HSE gives RbK2VSe4 (I-42m) a theoretical band gap of 2.0 eV.
HSE gives ZnMo2O4 (Fd-3m) a theoretical band gap of 2.5 eV.
HSE gives Cs2Rb3IO6 (C2/m) a theoretical band gap of 3.4 eV.
HSE gives C6H3CsN2O6 (P-1) a theoretical band gap of 2.3 eV.
HSE predicts that CdGa2Se2S2 (C2) has a theoretical band gap of 2.8 eV. In the lab, CdGa2Se2S2 (phase not stated) shows a band gap of 2.67 eV (300 K, direct, absorption).
r²SCAN gives TiNiRhGa (I-4m2) a theoretical band gap of 0.0 eV.
HSE predicts that C3H8NO5P (P21/c) has a theoretical band gap of 7.1 eV.
HSE predicts that Cd3AsI2Br (Pm) has a theoretical band gap of 1.9 eV.
r²SCAN+rVV10 predicts that C10H8BrS8 (C2/c) has a theoretical band gap of 0.0 eV.
HSE predicts that Sr2AlSnS5 (Cmc21) has a theoretical band gap of 0.0 eV.
HSE predicts that Ti2PtSi2 (C2/m) has a theoretical band gap of 0.0 eV.
r²SCAN+rVV10 predicts that Rb3TaCl7 (P4/mbm) has a theoretical band gap of 0.3 eV.
r²SCAN predicts that SrSmAlO4 (I4mm) (remark: 4f levels left out) has a theoretical band gap of 4.0 eV.
GW (G₀W₀@r²SCAN) predicts that MnTaO4 (P-1) has a theoretical band gap of 2.3 eV.
HSE predicts that Na5ErMo4O16 (I41/a) (remark: 4f levels left out) has a theoretical band gap of 5.3 eV.
HSE gives RbLiBaF4 (Cmcm) a theoretical band gap of 8.8 eV.
GW (G₀W₀@r²SCAN) gives BaGeTeO6 (P-6c2) a theoretical band gap of 5.9 eV.
HSE predicts that K3OAt (Pm-3m) has a theoretical band gap of 1.9 eV.
HSE predicts that ZnAl2SiO6 (C2/c) has a theoretical band gap of 5.7 eV.
r²SCAN+rVV10 predicts that Tl2AcBiS4 (P2/m) has a theoretical band gap of 1.0 eV.
r²SCAN gives AcMgTlH (P4/nmm) a theoretical band gap of 0.0 eV.
HSE gives Rb3ErY2Se6 (C2/m) (remark: 4f levels left out) a theoretical band gap of 2.8 eV.
r²SCAN+rVV10 gives Cs3Sm3PuS8 (R-3m) (remark: 4f levels left out) a theoretical band gap of 0.8 eV.
HSE predicts that 3R-WSe2 (R3m) has a theoretical band gap of 1.5 eV. In experiments on WSe2 (phase not stated), the band gap is 1.2 eV (indirect, bulk, p-type).
HSE gives KMg4Sb3 (P4/mmm) a theoretical band gap of 1.2 eV.
r²SCAN+rVV10 predicts that Cs2Er2HfTe6 (C2/m) (remark: 4f levels left out) has a theoretical band gap of 1.1 eV.
r²SCAN gives La3Ni2Zn4 (C2/m) a theoretical band gap of 0.0 eV.
HSE predicts that BaCuCrF7 (C2) has a theoretical band gap of 4.3 eV.
HSE gives YMnO3 (P21/c) a theoretical band gap of 3.1 eV. Experiment gives YMnO3 (P63cm) an optical gap of 1.35 eV (powder, absorption edge).
HSE predicts that Pd2TiGe (I4/mmm) has a theoretical band gap of 0.0 eV.
HSE gives Cs7Fe4F15 (P21/c) a theoretical band gap of 3.4 eV.
r²SCAN gives HfZr3Si2 (Fmm2) a theoretical band gap of 0.0 eV.